First-principles data

compound  space group  system  method  remark  top optical phonon [cm-1]  measured
CoCu2Sn2  P-6m2  -  HSE06  without LO-TO splitting  254  -
ordered SnSi1.5Ge0.5C2  P3m1  -  PET-MAD-S 1.6 (machine-learned potential)  without LO-TO splitting  863  -
Nb5Ag  Cmmm  +1.5% uniaxial strain along [100]  r2SCAN  without LO-TO splitting  227  -
CdMg2SeTe2  C222  on the lattice of CdMg2STe2  r2SCAN  without LO-TO splitting  314  -
PdPtBr6  R-3  -  rev-vdW-DF2  without LO-TO splitting  202  -
Ag2PbBr4  C2/m  -  MACE-MPA-0 (machine-learned potential)  without LO-TO splitting  152  -
InGa2Sn  P4/mmm  -  PBEsol  without LO-TO splitting  133  -
KNa2CdH5  Immm  on the lattice of KNa2MgH5  r2SCAN  without LO-TO splitting  1516  -
2H-WSe2  -  at 1.5 GPa  rev-vdW-DF2  without LO-TO splitting  303  WSe2 (P63/mmc) at ambient pressure: highest zone-centre phonon = 310 cm⁻¹ (resonant Raman scattering)
RbCdClBr2  P21/m  -1.5% biaxial strain in the (001) plane  PBEsol  without LO-TO splitting  250  -
ordered In0.25Ga0.75P0.5Sb0.5  P3m1  +1.5% biaxial strain in the (0001) plane  r2SCAN  without LO-TO splitting  344  -
AlB4P3As2  R3m  at 3 GPa  r2SCAN  without LO-TO splitting  785  -
ordered Rb0.5Cs0.5YS2  P-6m2  -  r2SCAN  without LO-TO splitting  311  -
Ca3GaAsO3  P63/mmc  -  MACE-MPA-0 (machine-learned potential)  without LO-TO splitting  774  -
CsSrGaCl6  P312  -  r2SCAN  without LO-TO splitting  273  -
Ba2Al  I4/mmm  -  r2SCAN  without LO-TO splitting  168  -